Calculated properties

B1 zirconium carbide | DFT (PBEsol) | DOS within ~0.2 eV of E_F 0.153 states/eV per atom | ⟨v_F⟩ 5.603 10⁵ m/s
WO3 (space group P4/nmm), -1.6% biaxial strain in the (001) plane | PET-MAD-S 1.6 (machine-learned potential) | average volume per atom 13.7 A^3/atom; vs measured: unstrained WO3 (P4/nmm): volume = 13.83 Å³/atom (diffraction)
rhombohedral Ge5Si9 (space group R3m, no. 160), -4.5% equibiaxial strain in (0001) | AM05 | computed electronic band gap 0.00 eV
orthorhombic Ag3CuIn4 (space group Pmm2, no. 25), +1.5% equibiaxial strain in (001) | DFT-LDA | computed electronic band gap 0.00 eV
delta′-dititanium nitride (space group I4_1/amd, no. 141), -1.5% equibiaxial strain in (100) | r2SCAN meta-GGA | computed electronic band gap 0.00 eV
tetragonal SrMn2BiO6 (space group I4mm, no. 107), uniaxial strain ε = -2.4% along [100] | MACE-MPA-0 (machine-learned potential) | average volume per atom 12.2 A^3/atom
orthorhombic NbTiSi4 (space group F222, no. 22), P = 2.5 GPa | MACE-MPA-0 (machine-learned potential) | average volume per atom 14.3 A^3/atom
hexagonal HfCrN2 (space group P-6m2, no. 187) | DFT (PBEsol) | average volume per atom 10.0 A^3/atom
In4GaAlSb6 (space group P3m1) | PET-MAD-S 1.6 (machine-learned potential) | formation energy per atom -0.21 eV per atom
orthorhombic AlBNAs (space group Pmm2, no. 25) | DFT (PBEsol) | formation energy per atom -0.29 eV per atom
orthorhombic Si2CGe (space group Pmn2_1, no. 31), -2.25% equibiaxial strain in (001) | GFN1-xTB (tight binding) | computed electronic band gap 0.00 eV
hexagonal YGe2 (space group P6/mmm, no. 191) | PET-MAD-S 1.6 (machine-learned potential) | formation energy per atom -0.55 eV per atom
tetragonal SnGeO4 (space group I4_1md, no. 109) | r2SCAN meta-GGA | computed minimum vertical band gap 1.395 eV
beta-silicon nitride, -2.4% equibiaxial strain in (0001) | MACE-MPA-0+D3(BJ) (machine-learned potential) | average volume per atom 10.1 A^3/atom; vs measured: unstrained Si3N4 (P63/m): volume = 10.40 Å³/atom (295 K, diffraction)
tetragonal TiV4Si3 (space group I4/mcm, no. 140) | DFT (PBE) | average volume per atom 13.4 A^3/atom
hexagonal TiSiC2 (space group P6_3mc, no. 186), -2% equibiaxial strain in (0001) | r2SCAN meta-GGA | orientationally averaged effective hole mass (harmonic average) 0.482 m_e
orthorhombic CuBiTeCl2 (space group Cmcm, no. 63) | vdW-DF-cx | effective mass of electrons 0.32 m_e
C54 titanium disilicide (space group Fddd, no. 70), P = 7.5 GPa | LAK | DOS within ~0.2 eV of E_F 0.319 states/eV per atom
Na2TaO3 (space group C2/m) | DFT (PBEsol) | computed electronic band gap 0.59 eV
monoclinic InGaAl2Sb4 (space group Cm, no. 8) | r2SCAN meta-GGA | unit-cell parameter a 14.69 Å | cell length b 4.428 Å | c-axis length 7.671 Å | ρ 4.903 g/cc | average nearest-neighbor distance 2.684 Å | conventional-cell β 99.97 degrees
TiCu (space group P63/mmc) | EAM (force field) (remark: doubtful: it relaxed to a cell whose proportions differ from the given one's by over 8%) | bulk elastic modulus 96 GPa
orthorhombic GeTeO4 (space group Cmmm, no. 65) | DFT (PBE) | minimum optical phonon frequency ω_min at the Γ point (imaginary modes negative) 88.85 cm⁻¹
trigonal InSc3Al2N6 (space group P3m1, no. 156), cell parameters taken from InGa3Al2N6 | r2SCAN meta-GGA | computed electronic band gap 2.01 eV
TiNb5N6 (space group Cmmm) | DFT (PBE) | average volume per atom 10.6 A^3/atom